First-principles data

ScPdAuZn in F-43m was studied in MACE-MPA-0 (machine-learned potential), where its V/N equals 17.1 Å^3/atom.

Within HSE06, HZnOF in Pnma (shear strain of +4.5% between the [100] and [010] directions) is found to have a computed bandgap energy of 4.77 eV. When unstrained HZnOF (Pna21) is measured, the optical gap is 3.6 eV (298 K, direct transition assumed in Tauc analysis, UV-Vis Tauc plot).

Within MACE-MPA-0 (machine-learned potential), ordered CuS<sub>0.5</sub>Te<sub>0.5</sub> in P-4m2 is found to have a formation enthalpy of -0.15 eV per atom.

Sc<sub>3</sub>NiCu<sub>2</sub> in Cmmm (under biaxial strain of +3% in the (001) plane) was studied in PBEsol (remark: without LO-TO splitting), where its ω<sub>max</sub>(Γ) equals 221 cm⁻¹.

Within r2SCAN, Mg2Zn3S4Te in R3m is found to have a formation enthalpy of -1.06 eV per atom.

TaTiB4 in Pmmm (1 + 1 superlattice) was studied in PBEsol, where its V/N equals 8.7 Å^3/atom.

Within MS2, A15 Ti<sub>3</sub>Au is found to have a near-Fermi-level density of states (DOS, window half-width ≈ 0.2 eV) of 0.935 states/eV per atom.

BeZn2S3 in Imm2 (at 6 GPa) was studied in PBEsol, where its computed direct gap E<sub>g</sub>,dir equals 3.035 eV.

Within r2SCAN, SrY<sub>2</sub>F<sub>8</sub> in C2/m (-0.5% uniaxial strain parallel to [001]) is found to have an a-axis lattice constant of 6.896 Å, a unit-cell parameter b of 10.25 Å, a lattice parameter c of 4.183 Å, a crystal density of 4.789 g/cc, a ⟨d<sub>NN</sub>⟩ of 2.277 Å and a shortest center-to-vertex distance in the Sr coordination polyhedron of 2.532 Å.

Within r²SCAN+D3(BJ), alpha-SrSiO<sub>3</sub> in C2/c (+3.6% (001) biaxial strain, out-of-plane dimension fixed) is found to have a one-third of the trace of the high-frequency dielectric tensor of 2.569 and a n<sub>∞</sub> (orientational average) of 1.603. When unstrained SrSiO3 (C2/c) is measured, the refractive index is 1.637 (at 589 nm, along c).

CaLa<sub>2</sub>VO<sub>6</sub> in R-3 was studied in r²SCAN+D3(BJ), where its maximum spin magnetic moment on a single atom equals 0.823 μB.

Within HSE06, SrC<sub>6</sub> in R-3m (remark: without LO-TO splitting) is found to have an ω<sub>max</sub>(Γ) of 1466 cm⁻¹. Experiment gives SrC6 (P63/mmc) a highest zone-centre phonon of 1501 cm⁻¹ (polycrystal, Raman).